Simulation summary

ZnBeSi2N4 (I-4, No. 82); Boltzmann equation in r²SCAN; ratio of the best direction's lattice thermal conductivity to the worst's at 300 K by the Boltzmann equation in r2SCAN: 1.25; lattice thermal conductivity in its worst direction at 300 K by the Boltzmann equation in r2SCAN: 48.90 W/(m K); mean width of the phonons, as a share of their frequency, in r2SCAN at 300 K: 0.4 %; mean lattice thermal conductivity at 300 K by the Boltzmann equation in r2SCAN: 53.00 W/(m K)
cadmium beryllium telluride (CdBe4Te5) (I-4m2, No. 119); Boltzmann equation in r²SCAN+rVV10; ratio of the best direction's lattice thermal conductivity to the worst's at 300 K by the Boltzmann equation in r2SCAN: 2.66; lattice thermal conductivity in its worst direction at 300 K by the Boltzmann equation in r2SCAN: 5.11 W/(m K); mean width of the phonons, as a share of their frequency, in r2SCAN with dispersion forces at 300 K: 0.7 %; mean lattice thermal conductivity at 300 K by the Boltzmann equation in r2SCAN: 10.78 W/(m K)
Cu2ZnSnTe2Se2 (C2); Boltzmann equation in r²SCAN (remark: without scattering by electrons); ratio of the best direction's lattice thermal conductivity to the worst's at 300 K by the Boltzmann equation in r2SCAN: 1.14; lattice thermal conductivity in its worst direction at 300 K by the Boltzmann equation in r2SCAN: 6.05 W/(m K); mean lattice thermal conductivity at 300 K by the Boltzmann equation in r2SCAN: 6.50 W/(m K)
lanthanum iron oxide (La3FeO6) (Cmc2_1, No. 36); Boltzmann equation in r²SCAN (remark: without scattering by spins); ratio of the best direction's lattice thermal conductivity to the worst's at 300 K by the Boltzmann equation in r2SCAN: 1.61; lattice thermal conductivity in its worst direction at 300 K by the Boltzmann equation in r2SCAN: 2.47 W/(m K); mean lattice thermal conductivity in r2SCAN at 300 K: 3.14 W/(m K)
calcium iron oxide (Ca4Fe9O17) (C2, No. 5); Boltzmann equation in r²SCAN+rVV10 (remark: without scattering by electrons or spins); ratio of the best direction's lattice thermal conductivity to the worst's at 300 K by the Boltzmann equation in r2SCAN: 1.41; lattice thermal conductivity in its worst direction at 300 K by the Boltzmann equation in r2SCAN: 4.26 W/(m K); mean lattice thermal conductivity in r2SCAN with dispersion forces at 300 K: 5.39 W/(m K)
zircon-type yttrium orthoarsenate (I4_1/amd, No. 141); Boltzmann equation in r²SCAN; ratio of the best direction's lattice thermal conductivity to the worst's at 300 K by the Boltzmann equation in r2SCAN: 1.62; lattice thermal conductivity in its worst direction at 300 K by the Boltzmann equation in r2SCAN: 11.11 W/(m K); mean width of the phonons, as a share of their frequency, in r2SCAN at 300 K: 1.2 %; mean lattice thermal conductivity at 300 K by the Boltzmann equation in r2SCAN: 13.40 W/(m K)
MgRuO4 (P2/c); Boltzmann equation in r²SCAN (remark: without scattering by spins); ratio of the best direction's lattice thermal conductivity to the worst's at 300 K by the Boltzmann equation in r2SCAN: 2.33; lattice thermal conductivity in its worst direction at 300 K by the Boltzmann equation in r2SCAN: 5.66 W/(m K); mean lattice thermal conductivity at 300 K by the Boltzmann equation in r2SCAN: 8.47 W/(m K); mean lattice thermal conductivity in r2SCAN at 300 K in grains of 50 nm: 5.3 W/(m K)
silver zinc aluminum selenide (AgZn2AlSe4) (I-42m, No. 121); Boltzmann equation in r²SCAN+rVV10; ratio of the best direction's lattice thermal conductivity to the worst's at 300 K by the Boltzmann equation in r2SCAN: 1.16; lattice thermal conductivity in its worst direction at 300 K by the Boltzmann equation in r2SCAN: 2.70 W/(m K); mean width of the phonons, as a share of their frequency, in r2SCAN with dispersion forces at 300 K: 2.0 %; mean lattice thermal conductivity at 300 K by the Boltzmann equation in r2SCAN: 2.99 W/(m K)
Gd6TeO12 (R-3); Boltzmann equation in r²SCAN (remark: without scattering by spins); ratio of the best direction's lattice thermal conductivity to the worst's at 300 K by the Boltzmann equation in r2SCAN: 1.25; lattice thermal conductivity in its worst direction at 300 K by the Boltzmann equation in r2SCAN: 4.93 W/(m K); mean lattice thermal conductivity in r2SCAN at 300 K: 5.35 W/(m K)
lanthanum iridium oxide (La6IrO12) (R-3, No. 148); Boltzmann equation in r²SCAN (remark: without scattering by spins); ratio of the best direction's lattice thermal conductivity to the worst's at 300 K by the Boltzmann equation in r2SCAN: 1.26; lattice thermal conductivity in its worst direction at 300 K by the Boltzmann equation in r2SCAN: 3.71 W/(m K); mean lattice thermal conductivity in r2SCAN at 300 K: 4.03 W/(m K)
cadmium polonide (F-43m, No. 216); Boltzmann equation in r²SCAN (remark: without scattering by electrons); ratio of the best direction's lattice thermal conductivity to the worst's at 300 K by the Boltzmann equation in r2SCAN: 1.00; lattice thermal conductivity in its worst direction at 300 K by the Boltzmann equation in r2SCAN: 3.71 W/(m K); mean lattice thermal conductivity in r2SCAN at 300 K: 3.71 W/(m K)
InSbSe4 (P2/m); Boltzmann equation in r²SCAN+rVV10 (remark: without scattering by electrons); ratio of the best direction's lattice thermal conductivity to the worst's at 300 K by the Boltzmann equation in r2SCAN: 6.24; lattice thermal conductivity in its worst direction at 300 K by the Boltzmann equation in r2SCAN: 1.09 W/(m K); mean lattice thermal conductivity at 300 K by the Boltzmann equation in r2SCAN: 4.54 W/(m K)
indium tin selenide (In2SnSe) (I-42d, No. 122); Boltzmann equation in r²SCAN (remark: without scattering by electrons); ratio of the best direction's lattice thermal conductivity to the worst's at 300 K by the Boltzmann equation in r2SCAN: 1.06; lattice thermal conductivity in its worst direction at 300 K by the Boltzmann equation in r2SCAN: 3.79 W/(m K); mean lattice thermal conductivity at 300 K by the Boltzmann equation in r2SCAN: 3.94 W/(m K)
copper zinc aluminum telluride (CuZn2AlTe4) (I-42m, No. 121); Boltzmann equation in r²SCAN; ratio of the best direction's lattice thermal conductivity to the worst's at 300 K by the Boltzmann equation in r2SCAN: 1.01; lattice thermal conductivity in its worst direction at 300 K by the Boltzmann equation in r2SCAN: 11.22 W/(m K); mean width of the phonons, as a share of their frequency, in r2SCAN at 300 K: 1.0 %; mean lattice thermal conductivity at 300 K by the Boltzmann equation in r2SCAN: 11.30 W/(m K)
Mg14CdZnO16 (P4/mmm); Boltzmann equation in r²SCAN; ratio of the best direction's lattice thermal conductivity to the worst's at 300 K by the Boltzmann equation in r2SCAN: 1.03; lattice thermal conductivity in its worst direction at 300 K by the Boltzmann equation in r2SCAN: 15.61 W/(m K); mean width of the phonons, as a share of their frequency, at 300 K by the Boltzmann equation in r2SCAN: 1.27 %; mean lattice thermal conductivity in r2SCAN at 300 K: 15.8 W/(m K)
chromium titanium vanadium telluride (CrTiVTe4) (Cm, No. 8); Boltzmann equation in r²SCAN (remark: without scattering by electrons or spins); ratio of the best direction's lattice thermal conductivity to the worst's at 300 K by the Boltzmann equation in r2SCAN: 1.27; lattice thermal conductivity in its worst direction at 300 K by the Boltzmann equation in r2SCAN: 1.70 W/(m K); mean lattice thermal conductivity in r2SCAN at 300 K: 2 W/(m K)
stannic selenide (Fd-3m, No. 227); Boltzmann equation in r²SCAN; ratio of the best direction's lattice thermal conductivity to the worst's at 300 K by the Boltzmann equation in r2SCAN: 1.00; lattice thermal conductivity in its worst direction at 300 K by the Boltzmann equation in r2SCAN: 3.68 W/(m K); mean width of the phonons, as a share of their frequency, in r2SCAN at 300 K: 1.7 %; mean lattice thermal conductivity at 300 K by the Boltzmann equation in r2SCAN: 3.68 W/(m K); vs expt.: SnSe2 (P-3m1): thermal conductivity = 6.9 W/(m K) (single crystal, in the basal plane, 300 K, laser flash)
chalcopyrite cadmium tin diarsenide (I-42d, No. 122); Boltzmann equation in r²SCAN+rVV10 (remark: without scattering by electrons); ratio of the best direction's lattice thermal conductivity to the worst's at 300 K by the Boltzmann equation in r2SCAN: 1.00; lattice thermal conductivity in its worst direction at 300 K by the Boltzmann equation in r2SCAN: 7.96 W/(m K); mean lattice thermal conductivity in r2SCAN with dispersion forces at 300 K: 8 W/(m K); vs expt.: thermal conductivity = 4 W/(m K) (298 K)
LuBiO2 (R-3m); Boltzmann equation in r²SCAN (remark: without scattering by electrons; metallic, and in good metals electrons carry most of the heat; the lattice part leaves out scattering by electrons, so may be too high); ratio of the best direction's lattice thermal conductivity to the worst's at 300 K by the Boltzmann equation in r2SCAN: 1.11; lattice thermal conductivity in r2SCAN at 300 K in the worst direction: 6.68 W/(m K); mean lattice thermal conductivity at 300 K by the Boltzmann equation in r2SCAN: 7.16 W/(m K)
Cd3ZnS4 (P-43m); Boltzmann equation in r²SCAN; ratio of the best direction's lattice thermal conductivity to the worst's at 300 K by the Boltzmann equation in r2SCAN: 1.00; lattice thermal conductivity in its worst direction at 300 K by the Boltzmann equation in r2SCAN: 10.66 W/(m K); mean width of the phonons, as a share of their frequency, in r2SCAN at 300 K: 0.8 %; mean lattice thermal conductivity at 300 K by the Boltzmann equation in r2SCAN: 10.66 W/(m K)
yttrium molybdenum oxide (YMoO3) (Pnma, No. 62); Boltzmann equation in r²SCAN (remark: without scattering by spins); ratio of the best direction's lattice thermal conductivity to the worst's at 300 K by the Boltzmann equation in r2SCAN: 1.24; lattice thermal conductivity in its worst direction at 300 K by the Boltzmann equation in r2SCAN: 2.63 W/(m K); mean lattice thermal conductivity at 300 K by the Boltzmann equation in r2SCAN: 2.86 W/(m K); mean lattice thermal conductivity in r2SCAN at 300 K in grains of 20 nm: 1.98 W/(m K)
Zn3SeS2 (Cc); Boltzmann equation in r²SCAN; ratio of the best direction's lattice thermal conductivity to the worst's at 300 K by the Boltzmann equation in r2SCAN: 1.19; lattice thermal conductivity in its worst direction at 300 K by the Boltzmann equation in r2SCAN: 16.36 W/(m K); mean width of the phonons, as a share of their frequency, at 300 K by the Boltzmann equation in r2SCAN: 1.47 %; mean lattice thermal conductivity at 300 K by the Boltzmann equation in r2SCAN: 17.88 W/(m K); mean lattice thermal conductivity in r2SCAN at 300 K in grains of 20 nm: 2.92 W/(m K)
lithium vanadium fluoride (LiVF4) (P2_1/c, No. 14); Boltzmann equation in r²SCAN (remark: without scattering by spins); ratio of the best direction's lattice thermal conductivity to the worst's at 300 K by the Boltzmann equation in r2SCAN: 2.05; lattice thermal conductivity in its worst direction at 300 K by the Boltzmann equation in r2SCAN: 2.62 W/(m K); mean lattice thermal conductivity in r2SCAN at 300 K: 4.05 W/(m K)
Mg3SeS2 (Cc); Boltzmann equation in r²SCAN; ratio of the best direction's lattice thermal conductivity to the worst's at 300 K by the Boltzmann equation in r2SCAN: 1.21; lattice thermal conductivity in its worst direction at 300 K by the Boltzmann equation in r2SCAN: 12.12 W/(m K); mean width of the phonons, as a share of their frequency, at 300 K by the Boltzmann equation in r2SCAN: 0.69 %; mean lattice thermal conductivity at 300 K by the Boltzmann equation in r2SCAN: 13.45 W/(m K)